crystal & symmetry & functional & shear modulus [GPa] & Young's modulus [GPa] & experiment \\
\hline
Rb2Ba2O3 & R-3m & r²SCAN & 11 & 26 & - \\
Hf3Cu4Si2 & P-62m & r²SCAN & 90 & 228 & - \\
CoFe3(PO4)4 & Pm & r2SCAN+U & 53 & 124 & - \\
SrGa3Cr9O19 & P6_3/mmc & r2SCAN+U & 98 & 252 & - \\
BaIn2Ge2 & P-3m1 & r²SCAN & 27 & 69 & - \\
O3-NaTiO2 & - & r²SCAN & 84 & 209 & - \\
SrReO4 & I4_1/a & r²SCAN & 34 & 88 & - \\
AgCd2InS4 & Pmn2_1 & r2SCAN+rVV10 & 15 & 41 & - \\
MnCu2Ag & Fm-3m & r²SCAN & 33 & 91 & - \\
Sc2Ni3Si4 & Cmce & r²SCAN & 78 & 202 & - \\
TiWN2 & P4/mmm & r²SCAN & 128 & 342 & - \\
MnZnGe & F-43m & r²SCAN & 13 & 37 & - \\
LiV2N3 & Cmcm & r²SCAN & 73 & 181 & - \\
CoAsP & P2_1/c & r²SCAN & 122 & 292 & - \\
LaPt3Si & P4mm & r²SCAN & 56 & 150 & - \\
hexagonal chromium disilicide & - & r²SCAN & 176 & 416 & shear modulus = 153.3 GPa (single crystal), Young's modulus = 347 GPa \\
Li2SiS3 & Cmc21 & r²SCAN & 19 & 49 & - \\
Hf3Ir2In3 & P-62m & r²SCAN & 65 & 169 & - \\
MgCd4S5 & I-4 & r2SCAN+U & 18 & 49 & - \\
CrTi2O5 & P-1 & r2SCAN+U & 93 & 242 & - \\
CsTe2S4 & P1 & r²SCAN & 4 & 11 & - \\
YAgHg2F8 & I422 & r²SCAN & 20 & 56 & - \\
Na2CaO2 & P-3m1 & r²SCAN & 45 & 111 & - \\
LiScSb & P4/nmm & r²SCAN & 43 & 103 & - \\
Mn3Al2B2 & Cmmm & r²SCAN & 99 & 232 & - \\
Cr4Al & I4/m & r²SCAN & 127 & 278 & - \\
Mn3(AsO4)2 & P21/c & r2SCAN+U & 32 & 83 & - \\
ordered AlSb0.5As0.5 & P-4m2 & r2SCAN+rVV10 & 38 & 95 & - \\
CsBeScSe3 & Cmcm & r²SCAN & 21 & 51 & - \\
RbKS & Pnma & r²SCAN & 10 & 26 & - \\
V3Zn & Cmmm & r²SCAN & 47 & 126 & - \\
Bi4SnTe7 & P-3m1 & r2SCAN+rVV10 & 20 & 49 & - \\